DFT results

Calculations on orthorhombic NaSr2YSe4 [Cmmm, orthorhombic] with G0W0 from r²SCAN yield an offset of the lowest direct bandgap above the fundamental bandgap in one-shot GW before excitonic corrections of 0.03 eV.
With PBE, we obtain for hexagonal HoMoBS [P63mc, hexagonal] (remark: 4f levels left out) a computed band gap Eg of 0.00 eV.
With r2SCAN, we obtain for cubic AgTl3 [Pm-3m, cubic] a heat of formation of 0.14 eV per atom.
With HSE06 under pressure (with r²SCAN+rVV10's cells and pressures), we obtain for orthorhombic Ca3AlSb3 [Cmce, orthorhombic] a HSE06 volume deformation potential of the minimum direct band gap of 1.95 eV.
Calculations on hexagonal Ti2ZnB2 [P-6m2, hexagonal] with PBE yield a crystal density of 5.02 g/cm^3, an energy relative to the most stable decomposition products of 71 meV atom⁻¹, an atomization energy per atom of 5.49 eV per atom and a D(EF) of 0.66 per eV per atom.
With r2SCAN, we obtain for CaFeSi [P4/nmm] a computed band gap Eg of 0.00 eV.
Calculations on orthorhombic Ba2BeO3 [Cmcm, orthorhombic] with r2SCAN yield a total magnetic moment per atom of 0.00 μB/atom.
Calculations on (SO2)(SOF2) [P-1] with r²SCAN+D4 yield a total magnetic moment per atom of 0.00 μB/atom.
With PBE, we obtain for hexagonal Sc10Al3Sn3 [P-62m, hexagonal] a total magnetic moment per atom of 0.00 μB/atom.
With r2SCAN, we obtain for CuTaS2 [R3m] a bulk modulus K of 135 GPa.
With r2SCAN, we obtain for LiNdMg2 [Fm-3m] an atomic volume of 25.4 A^3/atom.
Calculations on triclinic ferrous titanate (FeTiO3) [P1, triclinic] with r²SCAN+U+rVV10 yield a computed minimum direct energy gap of 1.29 eV.
Calculations on monoclinic manganese trifluoride (MnF3) [P21/c, monoclinic] with r²SCAN+U yield a crystal density of 3.55 g/cm^3. As measured, MnF3 (triclinic, distorted rhombohedral, P-1) has a density of 3.66 g/cm³ (powder, X-ray diffraction).
Calculations on monoclinic NaClF6 [C2/m, monoclinic] with PBE0 yield a computed minimum direct energy gap of 5.56 eV, a crystal density of 2.27 g/cm^3 and an energy relative to the most stable decomposition products of 108 meV atom⁻¹.
Calculations on tetragonal PdSe4Cl2 [I4mm, tetragonal] with r²SCAN+rVV10 yield a heat of formation of -0.26 eV per atom.
Calculations on LiTi2N3 [Cmcm] with PBE yield an atomic volume of 11.3 A^3/atom.
Calculations on Ag3VS4 [P-43m] with PBEsol yield a computed minimum direct energy gap of 0.93 eV.
Calculations on RbZnP [P63/mmc] (gap: HSE06, wavelength: 589, thickness: 500) with r²SCAN with independent particles and HSE06's gap yield a polarization-dependent absorption edge shift of 1.40 eV, an α at λ = 589 nm of 3.86 per μm, a photovoltaic efficiency limit for an absorber thickness of 500 nm of 29.9 % and a high-frequency dielectric constant ε∞ in the independent-particle approximation of 6.86.
With r2SCAN, we obtain for LaTiO3 [Imma] an atomic volume of 12.4 A^3/atom. Measurements on LaTiO3 (Pm-3m) find a volume of 12.05 Å³/atom (diffraction).
With r2SCAN, we obtain for monoclinic RhPtAl2 [P21, monoclinic] a total magnetic moment per atom of 0.00 μB/atom.
With r2SCAN, we obtain for rhombohedral ordered YMg0.5Zn1.5 [R-3m, rhombohedral] a total magnetic moment per atom of 0.00 μB/atom.
Calculations on monoclinic Ca2TiTcO6 [P21/c, monoclinic] with HSE06 yield a computed minimum direct energy gap of 2.38 eV and a crystal density of 4.73 g/cm^3.
Calculations on monoclinic (NH4)2B4O7·H2O [C2, monoclinic] (window: 50 400) with r²SCAN+rVV10 yield an integrated intensity of the strongest infrared band in the 50–400 cm⁻¹ region of 96 km/mol per formula unit, a volume-normalized sum of IR mode intensities from 50 to 400 cm⁻¹ of 5.01 km/mol per Å³, a strength of the most intense infrared absorption line from 50 to 400 cm⁻¹, normalised to the whole-spectrum total of 1 % and a maximum zone-center phonon frequency without the nonanalytic correction of 3557 cm^-1.
With PBE, we obtain for tetragonal La2CrMoO6 [I4/m, tetragonal] a heat of formation of -2.59 eV per atom.
Calculations on tetragonal Ra4AcSbPo4 [I4/mmm, tetragonal] with r²SCAN+rVV10 yield a total magnetic moment per atom of 0.00 μB/atom.
Calculations on monoclinic NbTeBr3 [P2/c, monoclinic] with HSE06 yield a computed minimum direct energy gap of 1.68 eV.
With HSE06, we obtain for monoclinic NiMnS2 [Cm, monoclinic] a heat of formation of -0.89 eV per atom.
With r2SCAN, we obtain for monoclinic Li2MnS3 [C2/m, monoclinic] a crystal density of 2.88 g/cm^3 and an atomization energy per atom of 3.69 eV per atom.
With r2SCAN, we obtain for tetragonal CrThN3 [P4mm, tetragonal] a computed band gap Eg of 0.38 eV.
With HSE06, we obtain for cubic lithium cesium molybdate (CsLiMoO4) [F-43m, cubic] a heat of formation of -2.19 eV per atom.
Calculations on Be2GeO4 [R-3] with an optimally tuned hybrid with spin-orbit coupling yield a computed band gap Eg of 7.88 eV.
Calculations on Ruddlesden-Popper K3Ni2F7 with r²SCAN+U fit to orders, Monte Carlo yield a Néel temperature TN from a fit to the energies of magnetic orderings of 119 K.